First-principles data

Q: What does PBE0 give for t-Na₃SbS₄?
A: The calculated least direct gap is 3.88 eV.

Q: What does G0W0@HSE06 give for TlAsSe₂ in P2₁/c (r2SCAN+rVV10 optimized structure)?
A: The calculated band gap is 1.82 eV.

Task: estimate the revPBE+D3 result for rhombohedral B₄C.
Answer: electronic permittivity 8.33

Q: What does PBE0 give for EuGa₂Se₄ in Fddd?
A: The volume is 26.9 Å³/atom.
In the lab, it shows a volume of 26.18 Å³/atom (diffraction).

Task: estimate the vdW-DF3-opt2 result for NdFeO3 in Pnma (remark: 4f moments left out).
Answer: spin moment of Fe 3.51 μB
When it is measured, the ordered moment is 4.57 μB (for Fe, 43 K, neutron powder diffraction).

Task: estimate the BLYP result for B6P in R-3m.
Answer: longitudinal speed of sound 13.2 km/s, transverse speed of sound 8.68 km/s and Debye temperature 1364 K
In the lab, B6P (R-3m) shows a Debye temperature of 1160 K (boron carbide type, from elastic constants, sound velocities).

Task: estimate the r2SCAN+D3 result for half-Heusler TiNiSb.
Answer: calculated band gap 0.00 eV

Task: estimate the vdW-DF2 result for Tl₂Cu₂SnS₄ in Ibam (remark: it relaxed far from the starting structure).
Answer: energy of formation -0.43 eV/atom

Q: What does B3LYP give for Ti₂SnC MAX phase in P6₃/mmc?
A: The lattice constant a is 3.184 Å and the lattice constant c is 13.888 Å.
Experimentally, it has a = 3.163, c = 13.675 Å.

Q: What does BLYP give for AuCu3-type LuPt₃?
A: The energy of formation is -1.08 eV/atom.

Task: estimate the r2SCAN+D4 result for rock-salt LaN.
Answer: calculated band gap 0.16 eV

Q: What does HSE06 give for CdIn2S4 in Fd-3m (on the r2SCAN structure)?
A: The calculated band gap is 2.21 eV.
As measured, CdIn2S4 (Fd-3m) has a band gap of 2.21 eV (300 K, indirect, reflectivity).

Q: What does r2SCAN give for Mo?
A: The net moment is 0.00 μB/atom.

Task: estimate the r2SCAN+rVV10 result for HgIn2S4 in Fd-3m.
Answer: cohesive energy 3.27 eV per atom

Q: What does r2SCAN+D3 give for hcp Co in P63/mmc?
A: The volume is 10.5 Å³/atom.
Experiment gives Co (P63/mmc) a volume of 11.08 Å³/atom (diffraction).

Task: estimate the revPBE result for YGa₂ in P6/mmm.
Answer: volume 21.6 Å³/atom
Experiment gives it a volume of 21.05 Å³/atom (diffraction).

Task: estimate the HSEsol result for LiGaS2 in Pna21.
Answer: calculated least direct gap 4.26 eV
In the lab, it shows a band gap of 3.93 eV (300 K, optical absorption).

Task: estimate the RPBE result for body-centered cubic Na.
Answer: isotropic shear modulus 2.56 GPa, isotropic Young's modulus 6.86 GPa, isotropic Poisson's ratio 0.339, elastic constant C11 8.0 GPa, elastic constant C12 6.7 GPa and elastic constant C13 6.7 GPa
In the lab, it shows a shear modulus of 2.53 GPa, a Young's modulus of 6.8 GPa (bcc), a Poisson's ratio of 0.315 (bcc, 90 K), a C11 of 7.59 GPa (single crystal, 298 K) and a C12 of 6.3 GPa (cubic, single crystal, 298 K, adiabatic).

Task: estimate the RPBE result for Fe₂(SeO₃)₃ in P6₃/m.
Answer: calculated band gap 1.19 eV

Q: What does AM05 give for rutile MnF₂?
A: The lattice constant a is 4.891 Å and the lattice constant c is 3.281 Å.
Experiment gives MnF2 (P42/mnm) a = 4.87, c = 3.28 Å (rutile).

Task: estimate the LDA result for L12 TiRh₃.
Answer: lattice constant a 3.770 Å
Experimentally, it has a = 3.815 Å (77.5 to 80 at% Rh, annealed 600 to 1630 C).

Task: estimate the r2SCAN0 result for Cr in Im-3m.
Answer: Debye temperature 547 K
In experiments on it, the Debye temperature is 630 K (calorimetric, low-temperature limit).

Task: estimate the PET-OMat (a learned potential that was trained on PBE), at its own relaxed structure and not DFT's result for alpha-Zn₃P₂ in P4₂/nmc.
Answer: energy of formation -0.20 eV/atom
In experiments on it, the formation enthalpy is -0.359 eV per atom (give or take 0.022, from black phosphorus, at 298 K, from electromotive forces of galvanic cells).

Q: What does PBE give for AgBiP₂Se₆ in R3̄?
A: The energy of formation is -0.20 eV/atom.